First-principles data

Experiment gives Gd2Si2O7 (P-1) at ambient pressure a volume of 12.29 Å³/atom (diffraction). When gadolinium pyrosilicate (C2/m, monoclinic) (5 GPa) is calculated with PET-OMat-S (machine-learned potential), the cell volume per atom is 13.3 Å³ per atom.
We ran HISS+SOC on MgHgS₂ (I4̄2d, tetragonal) and found that its theoretical E_g (direct) is 2.688 eV.
When Ag2CdGeTe3Se (Cm) is calculated with HSE06, the theoretical band-gap energy is 0.56 eV.
When 1T-titanium ditelluride (in the TaTe₂ lattice) is calculated with r2SCAN+SOC, the mean density of states in a window of roughly ±0.2 eV centred on E_F is 0.446 states/eV per atom.